Simulation summary

formula & space group & system & theory & remark & result & measured \\
\hline
Ba$_2$Pd$_3$P$_3$ & Immm & - & DFT-r2SCAN & - & ρ$_{calc}$ 6.86 g/cm³; E$_{compound}$ − E$_{competing}$ phases 35 meV/atom; cohesive energy per atom 4.26 eV atom⁻¹; DOS at the Fermi level 0.32 per eV per atom & - \\
arsenolite (tetraarsenic hexoxide) & - & - & r2SCAN+rVV10 & - & atomic volume 16 Å³/atom & volume 16.97 Å³/atom (295 K, diffraction) \\
Ba3GeO4 & Pmn21 & - & r2SCAN+rVV10 & - & ρ$_{calc}$ 5.75 g/cm³; E$_{compound}$ − E$_{competing}$ phases 134 meV/atom; cohesive energy per atom 5.29 eV atom⁻¹ & - \\
CaZrN$_2$ & R$\bar{3}$m & (10$\bar{1}$4) surface & HSE06, as a correction to r2SCAN & - & E$_{vac}$ − E$_C$ (HSE06) 2.42 eV; HSE06 ionization potential of the most stable surface 3.83 eV & - \\
Pd$_2$AuBi & Fm$\bar{3}$m & - & DFT-r2SCAN & with spin-orbit coupling & E$_{compound}$ − E$_{competing}$ phases 53 meV/atom & - \\
Cs$_3$GeTe$_3$ & C2/c & - & DFT-HSE06 & - & calculated E$_g$^dir 1.93 eV & - \\
ZnBe3Se4 & I-42m & - & DFT-r2SCAN & - & net spin moment 0.0 μB per atom & - \\
Ti5NbC3 & C2/m & - & DFT-r2SCAN & - & ρ$_{calc}$ 5.09 g/cm³; E$_{compound}$ − E$_{competing}$ phases 63 meV/atom; cohesive energy per atom 6.54 eV atom⁻¹; DOS at the Fermi level 0.75 per eV per atom & - \\
Ga$_3$VO$_7$ & R3m & - & a search for hops corrected in HSE06 (with a learned potential, which alone relaxed some or all structures) & - & copper interstitial migration energy along the most favorable pathway (HSE06) 0.286 eV & - \\
In3Al5O12 & Ia-3d & (100) surface & DFT-r2SCAN & may be polar & specific surface energy 2.0 J m⁻² & - \\
AgMg$_3$Cr$_8$F$_{48}$ & P$\bar{1}$ & - & r2SCAN+U+rVV10 & - & bulk elastic modulus 24 GPa & - \\
trigonal GST-225 & - & - & r2SCAN+D4 & - & energy of exfoliation 15.2 meV Å⁻²; exfoliation energy excluding the vdW contribution 4.33 meV Å⁻² & - \\
Sc2SiTe & R-3m & - & r2SCAN+rVV10 & - & shear modulus μ 45 GPa; Young's modulus E 112 GPa & - \\
Ca$_2$PtN$_2$ & I4/mmm & - & DFT-r2SCAN & - & ΔH$_f$ -0.9 eV atom⁻¹ & - \\
RuGa$_{15}$Bi$_8$P$_8$ & P1 & (201) surface & DFT-r2SCAN & - & specific surface energy 0.6 J m⁻² & - \\
TbY2Ni & Pnma & (010) surface & DFT-r2SCAN & - & specific surface energy 1.1 J m⁻² & - \\
Ca$_4$ZrN$_4$ & P$\bar{1}$ & substitutional Sb on the Ca site (Sb$_{Ca}$) & the study of a defect in HSE06 (with r2SCAN's lattice and size correction) & - & HSE06 ionization energy of the deepest defect level, measured from the nearer band edge 0.91 eV & - \\
CrAu$_4$ & I4/m & (231) surface & DFT-r2SCAN & - & specific surface energy 1.1 J m⁻² & - \\
K2PdC2 & P-3m1 & (21-30) surface & r2SCAN+rVV10 & - & specific surface energy 0.5 J m⁻² & - \\
BiGeTe$_3$ & R$\bar{3}$ & (0001) surface & r2SCAN+rVV10 & - & IP 5.2 eV & - \\
Ca5P8 & C2/m & - & the study of doping limits (r2SCAN, against HSE06's band edges) & - & n-type Fermi-level limit below E$_C$ -0.23 eV; p-type dopability limit above the valence band edge -0.08 eV; min(n-type doping limit below CBM, p-type doping limit above VBM) -0.23 eV & - \\
Mn$_4$As$_3$ & C2/m & - & DFT-r2SCAN & - & bulk elastic modulus 66 GPa & - \\
Zr$_5$Sn$_3$C & P6$_3$/mcm & - & DFT-PBEsol & - & ΔH$_f$ -0.8 eV atom⁻¹ & - \\
Tl2ZnCl8 & C2/m & - & r2SCAN+rVV10 & - & ΔH$_f$ -1.1 eV atom⁻¹ & - \\